DFT results

Crystal, Space group, Case, Method, Remark, Result, lab value
tetragonal Ba3Al2Zn, P4/mmm, -, HSE06 hybrid DFT, -, bulk elastic modulus 22 GPa, -
rhombohedral RaSrBiAsO6, R3, -, SCAN, doubtful: it includes the strain energy of another functional's geometry, heat of formation -2.1 eV/atom, -
BaPdGe2, R-3m, -, GGA-PBEsol, -, lowest q = 0 optical phonon frequency ν_opt (minus sign if imaginary) 89.49 1/cm; phonon-limited in-plane resistivity ρab at 300 K 25.54 μΩ·cm; phonon contribution to the c-axis resistivity at 300 K 47.47 μΩ·cm; electron-phonon coupling parameter 0.402; mean free path le of conduction electrons at 300 K 7.519 nm, -
GaAl4N5, I4/m, -, GGA-PBEsol, -, bulk elastic modulus 257 GPa, -
rhombohedral nickel carbodiimide (NiCN2), R-3m, -, PET-OMat-S (machine-learned potential), -, heat of formation 0.2 eV/atom, -
hexagonal cadmium selenide (CdSe), P6_3/mmc, -, GGA-PBEsol, -, V/N 23 A^3/atom, CdSe (P63mc): volume = 28.05 Å³/atom (diffraction)
rock salt zirconium mononitride, Fm-3m, +3% uniaxial deformation along [111], r2SCAN meta-GGA, -, lattice parameter along the a axis 4.607 Å; ρ 7.153 g/cm^3; mean nearest-neighbour distance 2.304 Å; minimum distance from Zr to its nearest neighbors 2.304 Å; maximum distance from Zr to its first-shell neighbors 2.304 Å; avg. transverse strain εT -0.824 %, "unstrained ZrN (cubic, Fm-3m): a = 4.56 Å (298 K); unstrained ZrN (fcc, Fm-3m): density = 7.09 g/cm³"
tetragonal ordered Cd0.8Hg0.2Se0.2Te0.8, I-4, -, r2SCAN meta-GGA, -, V/N 34 A^3/atom, -
orthorhombic indium(III) arsenate (InAsO4), Cmcm, -, mBJ, -, hole eff. mass (directional harmonic avg.) 2.101 m0, -
In4GaAs5, Imm2, -, PET-OMat-S (machine-learned potential), -, G_VRH 27.07 GPa; Young's modulus E in the Hill approximation 68.82 GPa; Poisson's ratio from the Hill-averaged bulk and shear moduli 0.271; Vickers hardness (empirical model) 4.088 GPa; polycrystalline longitudinal sound velocity 4.041 km s⁻¹; vt (polycrystal) 2.264 km s⁻¹, -
tetragonal ordered Ge0.5Si0.5S2, I-4, -, r2SCAN meta-GGA, -, electron effective mass m* 0.94 m0, -
Heusler TiPd2In, -, -, rVV10, -, V/N 17 A^3/atom, -